First-principles data

BiS2Tl [#166] by GGA-PBE => cell parameter a 4.156 angstrom, c 22.32 angstrom; vs expt.: a = 4.1, c = 21.9 Å (x-ray diffraction)
Sb2SeTe2 [#12] by PBE+D3(BJ) => cell parameter a 7.254 angstrom, cell parameter along the b axis 4.191 angstrom, c 19.65 angstrom
NbAsP [C2/m], W substituting for Nb, 8.33% W by GGA-PBE => cell parameter a 9.115 angstrom, cell parameter along the b axis 3.333 angstrom, c 7.728 angstrom, ⟨d⟩ from the doped site to its 9 NNs 2.657 angstrom, relative change in mean atomic volume -0.544 %
Si2CGe [P-4m2], P substituting for Ge, 1 in 8 by GGA-PBEsol => cell parameter a 3.464 angstrom, c 9.948 angstrom, ⟨d⟩ from the doped site to its 4 NNs 2.256 angstrom, relative change in mean atomic volume -1.198 %
GeSi7 [#6] by GGA-PBEsol => cell parameter a 7.742 angstrom, cell parameter along the b axis 3.872 angstrom, c 10.91 angstrom, conventional-cell β 90.00 degrees
GePd2Si [#11], substitutional Zn impurity at the Si site (ZnSi), with 25% zinc by GGA-PBEsol => cell parameter a 5.707 angstrom, cell parameter along the b axis 3.381 angstrom, c 6.296 angstrom, ⟨d⟩ from the doped site to its 8 NNs 2.641 angstrom, relative change in mean atomic volume -0.046 %
GeSiW [#107], substitutional Zn impurity at the Ge site (ZnGe), site fraction 1/9 by GGA-PBEsol => cell parameter a 3.244 angstrom, c 8.043 angstrom, ⟨d⟩ from the doped site to its 10 NNs 2.662 angstrom, relative change in mean atomic volume -0.126 %
AsGeSe [#52] by PBE+D3(BJ) => cell parameter a 5.113 angstrom, cell parameter along the b axis 10.19 angstrom, c 11.48 angstrom, ρ 5.030 g/cm3, mean NN distance 2.415 angstrom, avg. interlayer spacing 5.740 angstrom; vs expt.: a = 5.062, b = 10.117, c = 11.687 Å (diffraction, on the paper's own axes), density = 5.03 g/cm³ (X-ray density, X-ray diffraction)
As2Ga4PSb [#8] by GGA-PBE => cell parameter a 13.59 angstrom, cell parameter along the b axis 4.105 angstrom, c 7.117 angstrom, ρ 4.941 g/cm3, mean NN distance 2.463 angstrom, conventional-cell β 100.1 degrees
HNa [#225] by r²SCAN => cell parameter a 4.786 angstrom; vs expt.: a = 4.89 Å (rock salt)
B2NP, (11-20) film, about 7 Å thick (on the ordered crystal's own axes) by GGA-PBEsol => cell parameter a 5.010 angstrom, cell parameter along the b axis 5.089 angstrom, mean NN distance 1.631 angstrom, separation of the outermost nuclei along the surface normal 6.609 angstrom
WMoTe4, sheet by r²SCAN => cell parameter a 3.563 angstrom, cell parameter along the b axis 6.170 angstrom, separation of the outermost nuclei along the surface normal 3.585 angstrom
Ca2MgSi2Sr [#14] by GGA-PBE => cell parameter a 9.972 angstrom, cell parameter along the b axis 8.777 angstrom, c 7.513 angstrom, conventional-cell β 91.53 degrees
CeNi4Zr [#216], substitutional vanadium impurity at the Zr site, site fraction 1/4 by GGA-PBEsol => cell parameter a 6.950 angstrom, ⟨d⟩ from the doped site to its 16 NNs 2.888 angstrom, relative change in mean atomic volume -0.970 %
BrCl5Li6 [#10] by GGA-PBEsol => cell parameter a 6.293 angstrom, cell parameter along the b axis 3.633 angstrom, c 8.892 angstrom
Cu, (0001) film, about 15 Å thick by GGA-PBE => cell parameter a 2.578 angstrom, mean NN distance 2.554 angstrom, separation of the outermost nuclei along the surface normal 12.49 angstrom